Calculated properties

compound & space group & method & result & experiment \\
\hline
PbVO5SeF & Pbca, orthorhombic & revPBE+D3 & lattice constant a 8.175 Å; lattice constant b 13.107 Å; lattice constant c 9.914 Å & a = 8.147, b = 13.026, c = 9.812 Å (293 K, diffraction, on the paper's own axes) \\
FeSb2O4 & P42/mbc & vdW-DF2 & lattice constant a 8.891 Å; lattice constant c 6.125 Å & a = 8.61, c = 5.93 Å (schafarzikite) \\
hcp zirconium & - & optB86b-vdW & lattice constant a 3.203 Å; lattice constant c 5.135 Å & a = 3.23, c = 5.13 Å (hexagonal) \\
Sn2BaS5 & Pccn, orthorhombic & revPBE & lattice constant a 6.795 Å; lattice constant b 10.953 Å; lattice constant c 12.096 Å & a = 6.674, b = 10.607, c = 11.394 Å (293 K, diffraction, on the paper's own axes) \\
TlBiS2 & R-3m & OFR2 & lattice constant a 4.087 Å; lattice constant c 21.977 Å & a = 4.15 Å (rhombohedral) \\
layered VLiO2 & R-3m, rhombohedral & rVV10 & lattice constant a 2.885 Å; lattice constant c 14.830 Å & a = 2.84, c = 14.7 Å (α-NaFeO2 type) \\
zinc monoarsenide & Pbca, orthorhombic & optB88-vdW & lattice constant a 5.780 Å; lattice constant b 7.291 Å; lattice constant c 7.619 Å & a = 5.679, b = 7.277, c = 7.559 Å (powder, X-ray diffraction, on the paper's own axes) \\
erbium & P63/mmc, hexagonal & vdW-DF2 & lattice constant a 3.623 Å; lattice constant c 5.634 Å & a = 3.559, c = 5.592 Å (hcp, 293 K) \\